Crystal; Space group; Case; Functional; Bulk modulus [GPa]; experimental value
Zr3MoN4; Cmmm; -; PET-OMat-S (machine-learned potential); 253; -
Mo3ZrN4; P-6m2; ordered, space group P3m1, 6% unlike pairs; PBEsol; 338; -
Sn2NiPtHf2; R3m; -; MACE-MPA-0 (machine-learned potential); 138; -
Zn3Cd2MgO6; P3m1; -; MACE-MPA-0 (machine-learned potential); 106; -
beta-Co; -; -; PBE; 212; bulk modulus = 187 GPa (fcc)
In3Ag3Li2; Cm; -; PET-OMAD-S (machine-learned potential); 62; -
BiAuCs2I6; P4/mmm; -; MACE-MPA-0 (machine-learned potential); 15; -
tetragonal TiPbO3; P4mm; -; LDA; 107; bulk modulus = 88 GPa (tetragonal perovskite, single crystal, Brillouin light scattering)
MgSiN2; R3m; -; MACE-MPA-0 (machine-learned potential); 141; MgSiN2 (Pna21): bulk modulus = 184 GPa (powder)
Nb2HfCN2; I4mm; -; MACE-MPA-0 (machine-learned potential); 297; -
SnSi4C5; P3m1; -; GFN1-xTB (tight binding); 199; -
NbTaN2; Imm2; -; PET-MAD-S 1.6 (machine-learned potential); 291; -